| crystal | symmetry | system | method | remark | result | measured |
|---|---|---|---|---|---|---|
| Na2Ga2SeTe3 | Fmm2 | on the lattice of In2Ga2SeTe3 | HSE | - | computed bandgap energy 1.21 eV | - |
| hcp argon | No. 194 | 2 GPa | LDA | - | hole conductivity effective mass (directional harmonic mean) 1.605 m₀ | - |
| sodium hexafluoroiridate(IV) (Na2IrF6) | No. 162 | 7.5 GPa | GGA-PBEsol | - | DOS within ~0.2 eV of EF 0.811 states/eV per atom; spin polarisation near the Fermi level -97.86 %; largest single-site spin moment (m_max) 0.544 μB | - |
| PdBaAs | No. 187 | - | GW (G0W0@PBEsol) | doubtful: the average over energy may be far from the value at the Fermi level itself, and can even change the other way | DOS within ~0.2 eV of EF 0.641 states/eV per atom | - |
| phosphoric acid (H3PO4) | No. 8 | 4 GPa | r2SCAN+D4 | - | electron effective mass m* 0.48 m₀ | - |
| ordered Sr0.5Ca0.5Sn0.5Ge0.5Se2 | No. 1 | - | r2SCAN+rVV10 | - | energy difference ΔE with respect to the P2/m ordered configuration -26.11 meV/atom | - |
| Nb12O29 | C2/m | -1.6% biaxial strain in the (100) plane | r²SCAN | - | computed bandgap energy 0.00 eV | - |
| PbTl2F2I4 | No. 139 | - | HSE | - | atomic volume 35.0 Å^3/atom | - |
| Pb2BaCs2Te4 | No. 12 | shear strain of +3.6% between the [001] and [010] directions | evGW0@r2SCAN | - | computed bandgap energy 1.60 eV | - |
| C4H12CuN2O4 | No. 14 | 2 GPa | rVV10 | doubtful | hole conductivity effective mass (directional harmonic mean) 5.112 m₀ | - |
| Heusler Ru2MnSb | - | - | GGA-PBEsol | - | DOS within ~0.2 eV of EF 0.652 states/eV per atom; ⟨vF⟩ 2.788 10⁵ m/s; spin polarisation near the Fermi level 95.26 %; largest single-site spin moment (m_max) 3.429 μB; spin-orbit-induced magnetic anisotropy energy (positive for an easy axis) 0.000 meV/atom; magnetocrystalline anisotropy energy per unit volume (positive values favor an easy axis) 0.000 MJ/m³ | ordered moment = 4.4 μB (for Mn, neutron diffraction) |
| ordered LaAs0.8P0.2 | No. 166 | - | SevenNet-l3i5 (machine-learned potential) | - | E_form -1.61 eV/atom | - |
| ordered PbS0.5Se0.5 | No. 31 | - | GGA-PBEsol | - | atomic volume 27.1 Å^3/atom | - |
| ordered Y3Sc0.5In0.5N4 | No. 10 | -1.5% equibiaxial strain in (100) | r²SCAN | - | a-axis length 5.980 Å; b-axis length 3.364 Å; cell length c 11.07 Å; density 6.087 g/cm³; mean NN distance 2.365 Å; shortest Sc–X distance (X in the first shell) 2.297 Å | - |
| Ti2NaO4 | No. 227 | - | AM05 | - | computed bandgap energy 0.00 eV | - |
| cubic strontium ferrate(IV) | - | +1% equibiaxial strain in (001) | HLE17 | - | net spin moment 0.81 Bohr magnetons per atom | unstrained SrFeO3 (Pm-3m): saturation moment per atom = 0.7 μB (in a saturating field, 4 K, pulsed-field magnetization along [111]) |